First-principles data

1. ordered Mg$_{0.75}$Zn$_{0.25}$O (P4/mmm, No. 123): PET-OMAD-S+D3(BJ) (machine-learned potential) volume 9.2 Å³/atom
2. AgInTe2 (I-42d): DFT-PBE crystallographic density D$_x$ 5.660 g/cm^3, mean nearest-neighbour (NN) spacing 2.824 angstrom, unit-cell parameter a 6.568 angstrom, cell length c 13.00 angstrom, mean distance d$_{avg}$ of the 4 nearest atoms from the Te site 2.835 angstrom [experiment: density 6.08 g/cm³ (chalcopyrite), a = 6.44, c = 12.634 Å (experiment)]
3. ordered GaP$_{0.5}$Sb$_{0.5}$ (P3m1, No. 156): DFT-PBE total DOS at the Fermi energy 0.057 states/eV per atom
4. K2Li2AsBr (R3m): DFT-PBEsol unit-cell parameter a 5.080 angstrom, cell length c 26.26 angstrom, crystallographic density D$_x$ 2.096 g/cm^3, mean nearest-neighbour (NN) spacing 2.874 angstrom
5. Ti$_2$Zr$_3$HfN$_6$ (P$\bar{3}$m1, No. 164), +3% strain applied along the [11$\bar{2}$0] axis: SevenNet-l3i5 (machine-learned potential) volume 11.4 Å³/atom
6. TiSi2O6 (C222), at 3 GPa: DFT-PBEsol theoretical minimum direct energy gap 4.447 eV
7. NbSi$_4$C$_5$ (R3m, No. 160): PET-OMat-S (machine-learned potential) lowest ω$_{opt}$(Γ) (< 0 if imaginary) 79.46 cm-1
8. In$_2$ZnS$_4$, 2D sheet, isotropic in-plane strain of +2.4%: DFT-PBE energy relative to the unstrained structure 9.805 meV/atom, mean in-plane 2D stress (positive = tensile) 3.575 N/m
9. ZrSiS (P4/nmm), +1% biaxial strain in the (001) plane: DFT-PBE energy relative to the unstrained structure 2.464 meV/atom, mean in-plane stress (negative in compression) 2.363 GPa
10. Li$_2$GeMoSe$_6$ (R$\bar{3}$, No. 148): DFT-PBEsol E$_f$ -0.39 eV/atom
11. BiFeCaPbO$_6$ (F$\bar{4}$3m, No. 216): DFT-PBE (remark: doubtful: it includes the strain energy of another functional's geometry) E$_f$ -1.37 eV/atom
12. Sr$_5$Ge$_3$H (I4/mcm, No. 140): PET-OMAD-S (machine-learned potential) arithmetic mean of the Voigt and Reuss shear moduli 20.73 GPa, Young's modulus (Voigt–Reuss–Hill average) 51.28 GPa, elastic stiffness constant C$_{11}$ 61.13 GPa, elastic stiffness constant C$_{12}$ 17.81 GPa, elastic stiffness constant C$_{13}$ 22.19 GPa, elastic stiffness constant C$_{33}$ 46.77 GPa